Simulation summary

Within rVV10, K2NaAgO2 (P-4m2) is found to have a mean atomic volume of 17.4 Å³ per atom.
HfIrAl (F-43m) was studied in vdW-DF2, where its mean atomic volume equals 20.8 Å³ per atom.
Within r2SCAN, LaY3PSbBi2 (Pm) is found to have a mean atomic volume of 30.1 Å³ per atom.
Within r2SCAN, WMnO4 (Cmmm) is found to have a mean atomic volume of 11.2 Å³ per atom. As measured, WMnO4 (P2/c) has a volume of 11.50 Å³/atom (diffraction).